PBE+D3(BJ) run on CuAl₂S₄, 2D form, two layers, parallel, S over a deeper S finished: mean density of states in a window of roughly ±0.2 eV centred on E_F = 0.310 states/eV per atom, interlayer binding energy E_b of the two sheets = 0.777 J/m²
DFT-LDA run on SbAlNAs [P3m1] (remark: doubtful) finished: mean density of states in a window of roughly ±0.4 eV centred on E_F = 0.129 states/eV per atom
MS2 run on CoTe₂, 2D form, two layers, turned 180°, Te over Te finished: E_vac − E_F = 5.2 eV
DFT-LDA run on ordered In₀.₅Al₀.₅Sb₀.₅P₀.₅ [Pmm2] finished: formation enthalpy = -0.2 eV per atom
r2SCAN meta-GGA run on HgGeN2 [P3m1] (remark: doubtful: it includes the strain energy of another functional's geometry) finished: formation enthalpy = 0.6 eV per atom
DFT-LDA run on chalcopyrite AgAlSe2 [I-42d] (remark: doubtful: it includes the strain energy of another functional's geometry) finished: formation enthalpy = -0.5 eV per atom
r2SCAN meta-GGA run on ordered Hg₀.₅Zn₀.₅Se₀.₅Te₀.₅ [P3m1] finished: volume per atom = 29 Å³/atom
PET-OMat-S (machine-learned potential) run on CdHgO2 [P4/nmm], 4 + 4 superlattice finished: volume per atom = 14 Å³/atom; vs experimental value: CdHgO2 (C2/m): volume = 15.04 Å³/atom (diffraction)
DFT (PBEsol) run on NbSiC₂ [P6₃mc] finished: unit-cell parameter a = 3.184 angstrom, cell parameter along the c axis = 11.06 angstrom, crystal density = 4.958 g/cm³, ⟨d_NN⟩ = 1.953 angstrom, average distance d_avg from Nb to the 4 nearest atoms = 2.072 angstrom
DFT (PBEsol) run on MnP-type PdSi [Pnma] finished: crystal density = 7.681 g/cm³, ⟨d_NN⟩ = 2.434 angstrom, unit-cell parameter a = 5.587 angstrom, lattice parameter b = 3.419 angstrom, cell parameter along the c axis = 6.088 angstrom, average distance d_avg from Pd to the 10 nearest atoms = 2.653 angstrom; vs experimental value: density = 7.693 g/cm³ (MnP type, X-ray density), a = 5.65, b = 3.4, c = 6.15 Å (powder, X-ray diffraction, on the paper's own axes)
r2SCAN meta-GGA run on SrSeS [Cmmm], 1 + 1 superlattice finished: average Se nearest-neighbor distance = 2.433 angstrom
DFT (PBEsol) run on ordered W₀.₅Mo₀.₅PSb₀.₅As₀.₅ [Pm], 2 + 2 superlattice finished: formation enthalpy = -0.2 eV per atom
PET-OMat-S+D3(BJ) (machine-learned potential) run on MoSTe, 2D form, two layers, turned 180°, Te over Mo finished: interlayer binding energy E_b of the two sheets = 0.612 J/m²
PET-OMAD-S (machine-learned potential) run on ScAg₂Al [Fm3̄m] finished: volume per atom = 17 Å³/atom; vs experimental value: volume = 17.68 Å³/atom (diffraction)
rSCAN run on Cs₄PdPtC₄ [P3̄m1], 1 + 1 superlattice finished: theoretical band-gap energy = 1.6 eV
SevenNet-0 (machine-learned potential) run on Cu4CoNiSn2 [Amm2], 1 + 1 superlattice finished: Voigt–Reuss–Hill shear modulus = 29.77 GPa, polycrystalline Young's modulus (Hill) = 83.04 GPa, highest phonon frequency at q = 0 for the cell used in the calculation = 224.3 cm⁻¹